r²SCAN gives a v_O⁰ center (next to 2 Al and 1 V) in AlO₄V (No. 13) (24 atoms per supercell) (remark: doubtful) a computed widest gap near the Fermi level of 1.538 eV.

DD-RSH-CAM predicts that a Bi_Ta center in KO₃Ta (No. 221) (1 out of 8) has a computed widest gap near the Fermi level of 3.426 eV and a computed gap between filled and empty levels of 3.426 eV. Measurements on KO3Ta (Pm-3m) find a band gap of 3.5 eV (n-type).

HSE06 gives an In_Ge center in GeO₄Zn₂ (No. 141) (1 out of 4) a computed widest gap near the Fermi level of 2.298 eV, a computed gap between filled and empty levels of 0.000 eV, a net spin moment of the cell of 1 μB and a largest spin moment on one atom of 0.137 μB. Measurements on undoped GeO4Zn2 (willemite, R-3) find a band gap of 4.6 eV.

HSE06 predicts that a Si_P center (site 2 of 3) in Al₅As₂P₃ (No. 8) (1 out of 15) has a computed widest gap near the Fermi level of 1.611 eV and a computed gap between filled and empty levels of 0.000 eV.

r²SCAN gives a V_Cd⁰ center in CdCl₅Cs₃ (No. 140) (36 atoms per supercell) a computed widest gap near the Fermi level of 2.687 eV and a computed gap between filled and empty levels of 1.158 eV.

GW (G0W0 from HSE06) predicts that a Se_Zn center in perovskite GeO₃Zn (No. 62) (1 out of 8) (remark: doubtful) has a computed widest gap near the Fermi level of 2.650 eV.

GW (G0W0 from r²SCAN) gives a S_O center (4-fold site) in Bi₃InO₆ (No. 148) (1 out of 24) a computed widest gap near the Fermi level of 3.006 eV and a computed gap between filled and empty levels of 3.006 eV.

HSE06 gives AlAs₄BGa₂ (No. 111) a computed widest gap near the Fermi level of 1.184 eV and a computed gap between filled and empty levels of 1.184 eV.

HSE06 gives an Oᵢ⁰ center in Al₅InP₂Sb₄ (No. 1) (36 atoms per supercell) a computed widest gap near the Fermi level of 1.243 eV and a computed gap between filled and empty levels of 1.243 eV.

B3PW91 gives As₂Ga₃InP₂ (No. 156) a computed widest gap near the Fermi level of 1.719 eV and a computed gap between filled and empty levels of 1.719 eV.

LDA predicts that Cd₃Mg₃S₅Te (No. 8) has a computed widest gap near the Fermi level of 0.952 eV and a computed gap between filled and empty levels of 0.952 eV.

B3LYP gives In4Se3S (P63mc) a computed widest gap near the Fermi level of 1.506 eV and a computed gap between filled and empty levels of 1.506 eV.

r²SCAN gives Ge substituting for P (site 1 of 4) in In6GaP4As3 (P1) (1 in 8) a computed widest gap near the Fermi level of 0.258 eV and a computed gap between filled and empty levels of 0.000 eV.

r²SCAN gives Li substituting for Si (site 2 of 2) in moganite (SiO2) (C2/c) (1 in 18) a computed widest gap near the Fermi level of 4.607 eV and a computed gap between filled and empty levels of 0.712 eV. Experiment gives undoped SiO2 (quartz, P3121) a band gap of 9.0 eV (approximate).

AM05 gives AlCdLa₃S₇ (No. 173) a computed widest gap near the Fermi level of 2.284 eV and a computed gap between filled and empty levels of 2.284 eV.

MS0 predicts that Pb₂SeTe (No. 12) (remark: doubtful: the cells may differ in a second way, such as a distortion that only some of them made, so their differences needn't come from the stated change) has a computed widest gap near the Fermi level of 0.675 eV. Experiment gives PbSe0.5Te0.5 (alloy, Fm-3m) a band gap of 0.3 eV (300 K, optical gap).

r²SCAN predicts that a Pb_Al center in Al₂In₂N₅Sc (No. 44) (1 out of 10) has a computed widest gap near the Fermi level of 1.534 eV and a computed gap between filled and empty levels of 0.000 eV.

HSE06 predicts that AlIn₂N₇Sc₄ (No. 8) has a computed widest gap near the Fermi level of 2.300 eV and a computed gap between filled and empty levels of 2.300 eV.

r²SCAN+D4 gives Se substituting for O in Ba4O3 (P-43m) (1 in 12) a computed widest gap near the Fermi level of 1.348 eV and a computed gap between filled and empty levels of 0.283 eV.

r²SCAN-L gives O₄SbSc (No. 15) a computed widest gap near the Fermi level of 2.674 eV and a computed gap between filled and empty levels of 2.674 eV.

HSE06 predicts that a Sn_As center in AsGa₄P₂Sb (No. 6) (1 out of 4) has a computed widest gap near the Fermi level of 0.309 eV and a computed gap between filled and empty levels of 0.000 eV.

AK13 predicts that Ru substituting for V in MgVO3 (Cmcm) (1 in 6) has a computed widest gap near the Fermi level of 1.458 eV and a computed gap between filled and empty levels of 1.458 eV.

MGGAC gives Hf₂S₃Se₃Zr (No. 157) a computed widest gap near the Fermi level of 1.283 eV and a computed gap between filled and empty levels of 1.283 eV.

BEEF-vdW predicts that P substituting for Se (site 2 of 6) in Mg3CdZn2Se6 (Cm) (1 in 18) (remark: doubtful) has a computed widest gap near the Fermi level of 1.000 eV and a computed gap between filled and empty levels of 0.292 eV.

RS-DDH predicts that chalcopyrite As₂SiZn has a computed widest gap near the Fermi level of 1.662 eV and a computed gap between filled and empty levels of 1.662 eV. Measurements on it find a band gap of 1.7 eV.

HSE06 predicts that a V_Mg⁰ center (site 1 of 2) in Ba₂Mg₂Sb₃ (No. 2) (28 atoms per supercell) (remark: doubtful: the moment doesn't fit the electron count, so bands are partly filled on this k-mesh) has a computed widest gap near the Fermi level of 0.489 eV, a computed gap between filled and empty levels of 0.000 eV, a net spin moment of the cell of 1 μB and a largest spin moment on one atom of 0.205 μB.

HSE06 predicts that a Zr_Hf center in CaHfS₃ (No. 62) (1 out of 8) has a computed widest gap near the Fermi level of 2.273 eV and a computed gap between filled and empty levels of 2.273 eV.

HSE06 gives Bi substituting for Sb (site 2 of 2) in Al5As2Sb3 (Cm) (1 in 9) a computed widest gap near the Fermi level of 1.281 eV and a computed gap between filled and empty levels of 1.281 eV.

ωB97X gives a Sb_Si center in scheelite-type O₄SiZr (1 out of 8) (remark: doubtful) a computed widest gap near the Fermi level of 6.070 eV. As measured, undoped O4SiZr (amorphous) has a band gap of 6.0 eV.

DD-PBE0 predicts that a Sb_P center in Be₂GeP₄Si (No. 82) (1 out of 16) has a computed widest gap near the Fermi level of 1.158 eV and a computed gap between filled and empty levels of 1.158 eV.

HISS gives a neutral F interstitial in VB2F8 (C2/m) (33-atom cell) (remark: doubtful) a computed widest gap near the Fermi level of 3.556 eV.

MS0 gives a V_Mg⁰ center in Mg₂N₄SrW (No. 31) (32 atoms per supercell) a computed widest gap near the Fermi level of 2.701 eV and a computed gap between filled and empty levels of 0.081 eV.